Calculated properties

r²SCAN gives a (21-30)-oriented surface of LuAu3Sc2O6 (P63/mcm, hexagonal) a surface energy γ of 0.94 J/m^2.
r²SCAN predicts that interstitial C in La7Ni16 (I-42m) has a binding energy of an extra carbon atom to the host lattice of 0.41 eV, a relaxation volume Ω_rel of an interstitial carbon atom of 13.8 Å³ and a change in total cell magnetisation on addition of one carbon atom of 0.00 μB.
r²SCAN predicts that Ir2SnSb (Pmmn, orthorhombic) has a ΔHf of -0.27 eV atom⁻¹.
r²SCAN predicts that K3IrO5 (P1, triclinic) has a theoretical band-gap energy of 1.02 eV.
PBE0 predicts that LiMgVO4 (I-4) has a ΔHf of -2.54 eV atom⁻¹.
the study of a defect (r2SCAN+rVV10, against HSE06's band edges) predicts that a H interstitial (H_i) in white P (P-1, triclinic) has a defect formation energy E_f (EF at midgap, most favorable chemical potentials) of 1.84 eV.
r2SCAN+rVV10 predicts that a (001)-oriented surface of La2Bi4O8Te (P4/mmm, tetragonal) has a surface energy γ of 0.39 J/m^2.
r²SCAN predicts that tetragonal GeO2 has an atomic volume of 9.3 Å3/atom. In experiments on GeO2 (P42/mnm), the volume is 9.26 Å³/atom (diffraction).
DD-r2SCANH with spin-orbit coupling predicts that CuAlBPN4 (I-4, tetragonal) has a DD-r²SCANH Eg(min. direct) − Eg(fundamental) of 0.63 eV.
band alignment in G0W0 (on r2SCAN's bands) predicts that a (100)-oriented surface of Ra2CdO3 (Cmc21, orthorhombic) has a G₀W₀ ionisation potential (IP) of 3.74 eV and an electron affinity from one-shot GW of 1.18 eV.
r2SCAN+U predicts that NiTi13Ge2O32 (Immm, orthorhombic) has a modulus of elasticity in shear of 120 GPa and a Young's modulus of 308 GPa.
r²SCAN predicts that Pd5Sb (C2/m) has a K0 of 153 GPa.
r²SCAN predicts that La4Y2O9 (P21/c, monoclinic) has a modulus of elasticity in shear of 52 GPa and a Young's modulus of 138 GPa.
r2SCANh gives Ba23SnN8F24 (Cm, monoclinic) a theoretical band-gap energy of 2.07 eV.
r²SCAN predicts that TiIr15 (Im-3m, cubic) (no spin) has an atomic volume of 14.2 Å3/atom.
r²SCAN predicts that a (001)-oriented surface of Y3Pd3Ga8 (Immm, orthorhombic) (remark: on (001), nearest to Ga and Y) has an Ea(H2(g) dissociative adsorption, r2SCAN) of 0.02 eV, a ΔE‡_diss(H2*, r²SCAN) of 0.21 eV and a transition-state energy ETS for dissociative adsorption of H2 (r²SCAN) of 0.02 eV.